We ran MVS on C₄H₈CuN₂O₄ (#14) and found that its net magnetization is 0.1 Bohr magnetons per atom.
When SnInAu₂ (#123) (lattice fixed to that of Au₂AgSn) is calculated with AM05+SOC, the calculated bandgap energy is 0.0 eV.
We ran HSE06 on ordered Sn₀.₂₅Si₀.₇₅O₂ (#65) and found that its calculated Eg (direct) is 5.359 eV.
When MoInO4 (P-3m1) is calculated with vdW-DF, the direction-averaged hole mass mh (harmonic mean) is 2.540 m₀.
When IrNa₂F₆ (#162) (-0.5% biaxial strain parallel to (0001)) is calculated with HSE06, the calculated bandgap energy is 2.1 eV.
We ran r2SCAN on Cd₂OTe (#122) (+0.75% biaxial strain parallel to (100)) and found that its c-axis length is 11.46 angstrom, its D_calc is 6.360 g/cm³, its avg. NN distance rNN is 2.384 angstrom, its shortest Cd–neighbor distance in the first coordination shell is 2.230 angstrom, its longest Cd–X distance (X = first-shell neighbor) is 2.234 angstrom and its εzz (z normal to the (100) plane) is -1.212 %.
We ran r²SCAN+SOC on Ti₂W₃Ta₂ (#166) and found that its electronic density of states near the Fermi level (within about 0.2 eV) is 1.129 states/eV per atom.
When blue gold (In₂Au) (-1.5% biaxial strain parallel to (110)) is calculated with HSE06, the cell volume per atom is 24 Å³ per atom. Measurements on unstrained In2Au (Fm-3m) find a volume of 22.91 Å³/atom (diffraction).
We ran PET-OMat-S (machine-learned potential) on MgCuSe₂ (#36) and found that its enthalpy of formation is -0.5 eV atom⁻¹.
We ran r2SCAN on ZnHg₂Cd₃Te₆ (#156) and found that its lowest zone-center optical phonon frequency (negative if imaginary) is 17.66 cm-1.
We ran non-SCC DFTB (tight binding) on keatite (SiO2) (P43212) (-1.5% uniaxial strain along [001]) and found that its strain energy is 0.091 meV/atom and its applied uniaxial stress (σ > 0 for tension) is -0.097 GPa.
When Ti₃C₂As (#194) (ε_biax = -3% in the (101̄0) plane, all other strains zero) is calculated with r2SCAN (remark: doubtful), the strain energy is 33.62 meV/atom.
We ran MS0 on NiV₃O₈ (#8) and found that its net magnetization is 0.2 Bohr magnetons per atom.
When Zr₂NbSe₃Te₂S (#8) is calculated with HSE06+D3(BJ), the calculated bandgap energy is 0.0 eV.
We ran r²SCAN+D3(BJ) on RuOCl₂ (#71) and found that its longest O–X distance (X = first-shell neighbor) is 1.822 angstrom.
When Ga₂AgPd (#123) is calculated with HSE03, the lowest zone-center optical phonon frequency (negative if imaginary) is 61.56 cm-1.
When Ga₅InTe₃Se₃ (#8) is calculated with PET-OMat-S+D3(BJ) (machine-learned potential) (remark: without LO-TO splitting), the highest Γ-point phonon frequency is 281 cm-1.
We ran MN12-SX on ordered MgGeTe₀.₇₅S₀.₂₅Se (#1) and found that its calculated bandgap energy is 2.1 eV.
We ran PBEsol on Au₂Ag₂Mg₆Ba (#38) and found that its enthalpy of formation is -0.4 eV atom⁻¹.
When L10 NiFe (P4/mmm) is calculated with r2SCAN, the net magnetization is 1.8 Bohr magnetons per atom. In the lab, Fe0.5Ni0.5 (alloy, Fm-3m) shows a saturation moment per atom of 1.56 μB (single crystal, 300 K, disordered, volume magnetization).
When NiLi₂Br₅ (#8) (+1.6% biaxial strain parallel to (010)) is calculated with r2SCAN, the maximum local spin moment is 0.748 Bohr magnetons.
When Mn₂BeMgTe₄ (#160) is calculated with MACE-MPA-0 (machine-learned potential) (remark: not the ground state), the arithmetic mean of the Voigt and Reuss shear moduli is 14.65 GPa, the VRH Young's modulus is 39.11 GPa, the C11 is 58.21 GPa, the C12 is 26.58 GPa, the C13 is 27.63 GPa and the C33 is 78.58 GPa.
When red lead (Pb₃O₄) (-2% biaxial strain parallel to (100)) is calculated with SevenNet-0 (machine-learned potential), the strain energy is 2.110 meV/atom and the avg. in-plane stress (+ = tension) is -0.924 GPa.
We ran PBEsol on CoMnGe (#194) (uniaxial strain ∥ [112̄0]: -0.75%) and found that its calculated bandgap energy is 0.0 eV.